Simulation summary

crystal  space group  case  method  remark  result  measured
TaNbC2  P-3m1  (10-10) surface, 8.1 Å film  r²SCAN+SOC  -  workfunction 4.60 eV  -
O8 Pb1 Sn3  Cmmm  -  SevenNet-0+D3(BJ) (machine-learned potential)  -  formation energy per atom -1.56 eV atom⁻¹  -
ZrSiC2  P3m1  neutral Zr vacancy (site 2 of 3), 36-atom cell  RPBE  -  calculated largest E_g near the Fermi energy 0.584 eV; calculated energy gap between occupied and unoccupied states 0.000 eV  -
Be3 Hg1 S4  Cm  gallium substitutional on beryllium (GaBe) (site 1 of 3), 16.7% Ga  PBEsol  -  calculated largest E_g near the Fermi energy 1.039 eV; calculated energy gap between occupied and unoccupied states 0.000 eV  -
(010)-oriented ordered In0.5Al0.5P surface  Cm  6.0 Å film  HSE06@PBE  -  calculated bandgap energy 1.91 eV  In0.5Al0.5P (alloy, F-43m): smallest direct gap = 2.69 eV (film, 5 K)
(100)-oriented η2-AlCu surface  C2/m  10.8 Å film  PBE  -  DOS within ~0.2 eV of E_F 0.297 states/eV per atom  -
ordered Hf0.25Zr0.75O2  I-42m  -  PBE  -  highest Γ-point phonon frequency of the simulation cell 684.9 cm⁻¹; mixing enthalpy with respect to P42/nmc HfO2 and P42/nmc ZrO2 0.221 meV/atom  -
Ag2 I4 In1 Tl1  I422  -  PBEsol  -  longitudinal sound velocity v_l (polycrystalline) 2.285 km s⁻¹; transverse wave speed c_T in a polycrystalline solid 1.154 km s⁻¹; Debye temperature derived from elastic moduli 121.9 K  -
TiNiSi2  -  (100) film, about 8 Å thick (on the ordered crystal's own axes), with Zr for the outermost Ti  PBE  -  mean nearest-neighbor separation 2.412 angstrom; z_max − z_min of the atomic positions 6.010 angstrom; shortest interatomic distance between a substituted site and the remainder of the film 2.627 angstrom  -
LiAlO2  P41212  -  HSE06  -  calculated largest E_g near the Fermi energy 6.488 eV; calculated energy gap between occupied and unoccupied states 6.488 eV  -
As3 In5 P1 Sb1  Cm  neutral antimony antisite on the arsenic site (SbAs) (site 1 of 3), 30-atom cell, from the pure elements  r2SCAN  -  energy of formation 0.42 eV  -
(100)-oriented Hf1 N6 Ti5 surface  C2/m  4.5 Å film  MACE-MPA-0 (machine-learned potential)  -  surface energy per unit area 2.75 J/m²  -
(010)-oriented Li1 Sb1 Se2 surface  Cm  5.7 Å film  HSE06@PBE  -  calculated bandgap energy 1.28 eV  -
(101)-oriented ordered Mg2Si0.5Ge0.5 surface  P4/mmm  10.9 Å film  LDA  -  surface energy per unit area 0.69 J/m²  -
Ge1 N4 Si2  Pm  aluminum substitutional on germanium (AlGe) (site 1 of 2), 1 in 4  r2SCAN  doubtful: the moment doesn't fit the electron count, so bands are partly filled on this k-mesh  net μ_spin per cell 0.750 μ_B; maximum local spin moment 0.175 μ_B  -
Sc2InAlN4  R-3m  (11-20) surface, 4.7 Å film  r2SCAN  -  surface energy per unit area 2.64 J/m²  -
CdSb (cadmium monoantimonide)  Pbca  (001) surface plane, 4.3 Å film  PBEsol  -  ionisation energy 4.45 eV  -
1T-SnSe2  P-3m1  sheet, 1 layer  LDA  -  hole eff. mass (directional harmonic avg.) 0.331 m_0  -
Au1 Ru7  C2/c  middle pair  PBEsol  -  DOS within ~0.4 eV of E_F 0.964 states/eV per atom; defect pairing energy (negative when pairing is favourable) -0.136 eV  -
I1 P1 Zr1  P3m1  2D sheet, 1 layer  r²SCAN+rVV10  -  energy of cleavage 0.35 J/m²  -
YNbO4 (yttrium orthoniobate)  P2/c  (001) surface plane, 7.9 Å film  PBE  -  ionisation energy 6.93 eV  -
Mg2SnO4 (magnesium orthostannate)  Pbam  (100) surface plane, 13.0 Å film  HSE06  -  ionisation energy 7.61 eV  -
Al2 As2 Ga1 P1  P3m1  -  r²SCAN+D3(BJ)  -  calculated direct gap E_g,dir 1.913 eV  -
LiBiO3 (lithium bismuthate)  R-3  neutral bismuth vacancy (VBi), 40-atom cell  r2SCAN  -  average outward relaxation of the first-neighbor shell around the defect 0.228 angstrom; largest host-atom relaxation distance 0.351 angstrom  -